Calculated properties

* tetragonal HfGeO₄ (hafnium germanate) (No. 109): PBEsol D_calc 7.963 g/cm³, mean distance to the closest neighbouring atom 1.915 Å, unit-cell edge length a 6.542 Å, lattice constant c 6.141 Å, Ge–neighbour distance averaged over the 6 closest atoms 1.934 Å, Hf–neighbour distance averaged over the 6 closest atoms 2.059 Å
* tetragonal HgZn₂S₃ (No. 119): PBEsol D_calc 5.595 g/cm³, mean distance to the closest neighbouring atom 2.363 Å, unit-cell edge length a 3.887 Å, lattice constant c 16.79 Å, mean Hg-site bond distance (CN = 4) 2.530 Å
* hexagonal BaScGeH (No. 187): PBEsol D_calc 4.841 g/cm³, mean distance to the closest neighbouring atom 2.507 Å, unit-cell edge length a 4.687 Å, lattice constant c 4.615 Å, mean radius of the first coordination shell around the scandium site 2.308 Å
* rocksalt columbium carbide (No. 225), +1% biaxial strain in the (001) plane: PBEsol D_calc 7.778 g/cm³, mean distance to the closest neighbouring atom 2.218 Å, shortest Nb–X distance (X in the first shell) 2.218 Å, longest Nb–neighbour distance in the first coordination sphere 2.247 Å, ε⊥ (normal to the (001) plane) -0.315 % [experiment: unstrained NbC (face-centred cubic, Fm-3m): density 7.8 g/cm³]
* orthorhombic Ca₂Pd₂Cd (No. 71): PBEsol D_calc 6.102 g/cm³, mean distance to the closest neighbouring atom 2.811 Å, unit-cell edge length a 4.466 Å, b lattice parameter 5.804 Å, lattice constant c 8.513 Å, mean Cd-site bond distance (CN = 4) 2.725 Å [experiment: a = 4.446, b = 5.902, c = 8.631 Å (Guinier powder X-ray diffraction, on the paper's own axes)]
* cubic rhenium(VI) oxide (No. 221), -0.75% uniaxial strain along [110]: PBEsol D_calc 7.409 g/cm³, mean distance to the closest neighbouring atom 1.872 Å, shortest O–X distance (X in the first shell) 1.871 Å, longest O–neighbour distance in the first coordination sphere 1.874 Å, average transverse strain 0.265 % [experiment: unstrained ReO3 (Pm-3m): density 7.43 g/cm³]
* 4H-zinc monosulfide, started as P63mc: PBEsol D_calc 4.204 g/cm³, mean distance to the closest neighbouring atom 2.320 Å, unit-cell edge length a 3.787 Å, lattice constant c 12.40 Å, shortest interatomic distance involving Zn 2.319 Å [experiment: a = 3.82, c = 12.48 Å (4H); ZnS (phase not stated): density 4.09 g/cm³ (300 K)]
* cubic LuPd₃ (No. 221): PBEsol D_calc 12.66 g/cm³, mean distance to the closest neighbouring atom 2.841 Å, unit-cell edge length a 4.018 Å, mean Pd-site bond distance (CN = 12) 2.841 Å [experiment: a = 4.029 Å (diffraction)]
* orthorhombic Al₃P₂Sb (No. 44): PBEsol D_calc 3.178 g/cm³, mean distance to the closest neighbouring atom 2.414 Å, unit-cell edge length a 4.026 Å, b lattice parameter 12.07 Å, lattice constant c 5.689 Å, mean Sb-site bond distance (CN = 4) 2.630 Å
* cubic ordered Zn₀.₂₅Cd₀.₇₅S (No. 215): PBEsol D_calc 4.733 g/cm³, mean distance to the closest neighbouring atom 2.408 Å, unit-cell edge length a 5.711 Å, Zn–neighbour distance averaged over the 4 closest atoms 2.341 Å, Cd–neighbour distance averaged over the 4 closest atoms 2.520 Å
* defect chalcopyrite zinc gallium telluride: PBEsol D_calc 5.734 g/cm³, mean distance to the closest neighbouring atom 2.635 Å, unit-cell edge length a 5.930 Å, lattice constant c 11.78 Å, Ga–neighbour distance averaged over the 4 closest atoms 2.637 Å [experiment: density 5.67 g/cm³ (defect chalcopyrite, structure uncertain), a = 5.937, c = 11.87 Å (defect chalcopyrite, 298 K, structure uncertain)]
* rhombohedral Ba₂PI (No. 166): PBEsol D_calc 4.634 g/cm³, mean distance to the closest neighbouring atom 3.283 Å, unit-cell edge length a 4.676 Å, lattice constant c 24.56 Å, mean Ba-site bond distance (CN = 3) 3.163 Å [experiment: density 4.48 g/cm³ (anti-α-NaFeO2 type), a = 4.68, c = 24.69 Å (anti-α-NaFeO2 type)]